compound & space group & case & theory & atomic volume [Å3/atom] & measured \\
\hline
SiGe$_3$ & R$\bar{3}$m, #166 & - & r2SCAN+rVV10 & 21.9 & - \\
yttrium fluorosulfide & Pnma, #62 & -1% biaxial strain in the (001) plane & PET-MAD-S 1.6 (machine-learned potential) & 20.2 & unstrained YSF (P63/mmc): volume 19.75 Å³/atom (diffraction) \\
vacancy-ordered double perovskite Rb2TiCl6 & Fm-3m & - & DFT-r2SCAN & 27.6 & volume 27.13 Å³/atom (diffraction) \\
Cs$_2$CoRhS$_4$ & Imm2, #44 & - & DFT-PBEsol & 26.8 & - \\
InGaAlN$_3$ & Cm, #8 & -0.8% biaxial strain in the (010) plane & DFT-r2SCAN & 12.2 & - \\
Heusler TiCo$_2$Al & - & +2% uniaxial strain along [110] & DFT-r2SCAN & 12.3 & - \\
MgLaAgSi$_2$ & F222, #22 & - & SevenNet-0 (machine-learned potential) & 20.4 & - \\
MgPtPdGe & Pmmm, #47 & - & mBEEF & 14.9 & - \\
MgScInZn & Pmmm, #47 & - & PET-OMat-S (machine-learned potential) & 20.4 & - \\
Ba4BiAsO8 & Cmmm & +0.75% uniaxial strain along [100] & MACE-MPA-0 (machine-learned potential) & 17.5 & - \\
BaSrPdAg & Amm2, #38 & -2% biaxial strain in the (001) plane & MS1 & 31.2 & - \\
ZrTiSi & I4/mmm, #139 & +2.4% biaxial strain in the (001) plane & PET-OMat-S (machine-learned potential) & 18.2 & - \\
GaAlSe2 & Pnma & - & DFT-r2SCAN & 24.6 & - \\
IrAsTe & Pmn2$_1$, #31 & - & optB86b-vdW & 20.9 & - \\
Cd$_3$Zn$_2$Se$_3$STe & Cm, #8 & - & Stillinger-Weber (force field) & 26.1 & - \\
TlInCd$_2$F$_4$Cl$_2$ & I4mm, #107 & at 1 GPa & PET-OMat-S (machine-learned potential) & 22.0 & - \\
Sc$_3$As$_2$S & P$\bar{3}$m1, #164 & +1.2% biaxial strain in the (0001) plane & DFT (LDA) & 18.6 & - \\
CaMgTe2 & R-3m & - & DFT-r2SCAN & 29.3 & - \\
Fe6CoNi3 & Amm2 & - & PET-OMat-S (machine-learned potential) & 11.3 & - \\
gallium phosphate & I$\bar{4}$, #82 & +1.5% uniaxial strain along [110] & vdW-DF3-opt2 & 14.5 & unstrained GaPO4 (P3121): volume 12.74 Å³/atom (293 K, diffraction) \\
CuAgCdGeS$_2$Te$_2$ & P1, #1 & - & DFT (LDA) & 24.0 & - \\
zinc blende ZnS & - & - & PET-OMat-S (machine-learned potential) & 20.2 & volume 19.84 Å³/atom (diffraction) \\
Cu10InSn & C2/m & -1.6% biaxial strain in the (010) plane & HSE12s & 13.6 & - \\
RePt8 & I4/mmm & - & DFT-HSE06 & 15.0 & - \\
NbRuIrCu & Pmmm, #47 & - & DFT-PBEsol & 13.9 & - \\
TiTa$_5$C$_6$ & P$\bar{3}$m1, #164 & - & rSCAN & 10.9 & - \\
Sr3HfTi2Pt6 & Cmmm & - & DFT-PBEsol & 19.8 & - \\
BaSrF$_2$Br$_2$ & P4mm, #99 & - & DFT-PBEsol & 22.9 & - \\
Zn$_3$Se$_2$Te & Imm2, #44 & - & DFT-HSE06 & 25.0 & - \\
TiFe3Al2 & P4/mmm & - & PET-OMat-S (machine-learned potential) & 12.3 & - \\
InAl3SbAs3 & Pm & - & HISS & 25.4 & - \\
HgF & I4/mmm & at 8 GPa & HSE06+D3 & 16.2 & HgF (I4/mmm) at ambient pressure: volume 18.25 Å³/atom (diffraction) \\